DFT results

ordered Cs₀.₅Li₀.₅TaO₃ (space group Fm3̄m, no. 225) | PBEsol | mean atomic volume 13 Å³/atom
Ca₂TiPbO₆ (space group Fm3̄m, no. 225) | PBEsol | mean atomic volume 13 Å³/atom
ordered PbZr₀.₅Ti₀.₅O₃ (space group R3m, no. 160), +1% biaxial strain in the (0001) plane | MACE-MPA-0+D3(BJ) (machine-learned potential) | mean atomic volume 14 Å³/atom
Rb₆ClBr₅ (space group C2/m, no. 12), +0.5% biaxial strain in the (100) plane | r²SCAN | mean atomic volume 35 Å³/atom
ReO3 (space group P6322) | PBEsol | mean atomic volume 11 Å³/atom; vs experiment: ReO3 (Pm-3m): volume 13.02 Å³/atom (diffraction)
H2HgSnO4 (space group Pmc21), -1% biaxial strain in the (001) plane | r²SCAN | mean atomic volume 11 Å³/atom
La2MnNiO6 (space group Fm-3m) | PBE | mean atomic volume 12 Å³/atom
Rb₂PtCl₄ (space group P4/mmm, no. 123) | PBE | mean atomic volume 35 Å³/atom
AgTe (space group F4̄3m, no. 216) | PBE | mean atomic volume 32 Å³/atom; vs experiment: AgTe (Pnma): volume 25.74 Å³/atom (diffraction)
L10 NiFe (space group P4/mmm), +1.5% biaxial strain in the (100) plane | SevenNet-l3i5 (machine-learned potential) | mean atomic volume 11 Å³/atom; vs experiment: unstrained NiFe (P4/mmm): volume 11.49 Å³/atom (diffraction)
CoPd2Ni3 (space group Amm2), -1.2% biaxial strain in the (001) plane | PBE | mean atomic volume 12 Å³/atom
VS (space group P-6m2) | MACE-MPA-0 (machine-learned potential) | mean atomic volume 13 Å³/atom; vs experiment: VS (P63/mmc): volume 14.21 Å³/atom (diffraction)
ZrTiO4 (space group P21212), -1% biaxial strain in the (010) plane | PBE | mean atomic volume 11 Å³/atom
Ge₂Si₅C₅ (space group Cm, no. 8), at 4.5 GPa | MACE-MPA-0 (machine-learned potential) (remark: doubtful: it relaxed to a cell whose proportions differ from the given one's by over 8%) | mean atomic volume 12 Å³/atom
RbGaTe₂ (space group P6₃/mmc, no. 194) | WC | mean atomic volume 32 Å³/atom
ordered Mg₀.₁₂₅Zn₀.₈₇₅O (space group Cm, no. 8) | rigid-ion Morse (force field) | mean atomic volume 12 Å³/atom
body-centered cubic Ag | PW91 | mean atomic volume 18 Å³/atom; vs experiment: Ag (Fm-3m): volume 17.06 Å³/atom (diffraction)
WMo₂ (space group P3̄m1, no. 164) | PBEsol | mean atomic volume 15 Å³/atom
Si₂GeO₆ (space group C222, no. 21), -2% biaxial strain in the (001) plane | PET-OMAD-S+D3(BJ) (machine-learned potential) | mean atomic volume 14 Å³/atom
PbCdTe₂ (space group I4/mcm, no. 140), at 4.5 GPa | PBE | mean atomic volume 28 Å³/atom
Al3Ni2 (space group R-3m) | PET-OMat-S (machine-learned potential) | mean atomic volume 14 Å³/atom
AgCuSn (space group I4/mmm, no. 139), -1% uniaxial strain along [110] | PET-MAD-S 1.6 (machine-learned potential) | mean atomic volume 18 Å³/atom
GeSSe (space group C2/m) | PBE+D3 | mean atomic volume 22 Å³/atom
Cu, at 16 GPa | r²SCAN+D3(BJ) | mean atomic volume 10 Å³/atom; vs experiment: Cu (Fm-3m) at ambient pressure: volume 11.81 Å³/atom (diffraction)